DFT results

formula; symmetry; system; functional; remark; result; experiment
ordered CrIn0.5Ga0.5O4; Imm2, orthorhombic; -; rVV10; doubtful: it includes the strain energy of another functional's geometry; heat of formation -1.7 eV/atom; -
CdK2Cs2P2; R-3m, rhombohedral; -; r2SCAN meta-GGA; -; "cell length a 5.830 Å; c-axis lattice parameter 29.35 Å; ρ_calc 2.990 g cm⁻³; average nearest-neighbor distance 3.053 Å"; -
ordered Pd5Zn0.5Hg0.5; C2/m, monoclinic; -; HISS; -; density of states within about 0.4 eV of the Fermi energy 0.691 states/eV per atom; -
CsH2I; Pmmn, orthorhombic; -; r2SCAN meta-GGA; -; heat of formation -0.9 eV/atom; -
NbTaSi3C5; P3m1, trigonal; at a pressure of 3 GPa; DFT (PBEsol); -; "ρph(300 K) in the ab plane 107.6 μΩ-cm; c-axis electron-phonon resistivity at 300 K 414.9 μΩ-cm; electron-phonon mass enhancement parameter λ 0.958; conduction-electron mean free path at 300 K 1.910 nm"; -
Zn4Cu6VTa; I4/mmm, tetragonal; [110], [001] shear strain component = +3.6%; HISS; doubtful: it relaxed to a cell whose proportions differ from the given one's by over 8%; "density of states within about 0.4 eV of the Fermi energy 0.315 states/eV per atom; energy difference ΔE with respect to the unstrained lattice 5.642 meV atom⁻¹; shear stress 3.854 GPa"; -
CaAl2S4; I422; -; GW (G0W0@HSE06); -; calculated bandgap energy 5.6 eV; CaAl2S4 (Fddd): band gap = 4.63 eV (single crystal, 300 K, optical energy gap)
VSi4C5; P3m1, trigonal; -; PET-OMat-S (machine-learned potential); -; heat of formation -0.1 eV/atom; -
Hg4C4PN7; P1, triclinic; -; r2SCAN+rVV10; -; "directional harmonic mean hole mass ⟨1/mh*⟩⁻¹ 1.001 m0; largest normal-mode wavenumber at the simulation cell's Brillouin-zone center 2150 cm^-1"; -
InCsH4; F-43m, cubic; -; DFT-LDA; -; static dielectric constant ε0 6; -
Cr5Pb; Cmmm; on the lattice of V5Pb; DFT (PBEsol); doubtful; "density of states within about 0.2 eV of the Fermi energy 0.921 states/eV per atom; spin polarization near EF -48.57 %; maximum spin magnetic moment on a single atom 2.029 Bohr magnetons"; -
GaAgY; P6_3/mmc, hexagonal; -; DFT (PBEsol); -; "density of states within about 0.2 eV of the Fermi energy 0.578 states/eV per atom; Hill shear modulus 47.41 GPa; VRH-averaged elastic modulus E 119.7 GPa; direction-averaged ωp 5.181 eV; free-carrier plasma energy in the ab plane 4.337 eV; c-axis Drude plasma frequency 6.551 eV"; -
CrWHf4; P4/mmm, tetragonal; -; r2SCAN meta-GGA; -; "ρ_calc 13.39 g cm⁻³; average nearest-neighbor distance 2.863 Å; cell length a 3.373 Å; c-axis lattice parameter 10.35 Å; mean Hf-site bond distance (CN = 14) 3.155 Å"; -
rhombohedral Al4C3; -; [1-100], [0001] shear strain component = +3.38%; r2SCAN meta-GGA; -; "lowest zone-center optical phonon frequency (negative if imaginary) 174.7 cm^-1; direction-averaged optical dielectric constant 7.260; orientationally averaged refractive index in the long-wavelength limit 2.695"; unstrained Al4C3 (hexagonal, R-3m): refractive index = 2.7 (at 589 nm)
IrB2; Pmmn, orthorhombic; -; DFT (PBEsol); -; atomic volume 9 Å3/atom; -
AgTi; Pmma, orthorhombic; (010) in-plane biaxial strain of +1.2%; r2SCAN meta-GGA; without LO-TO splitting; top zone-centre optical mode 210 cm^-1; -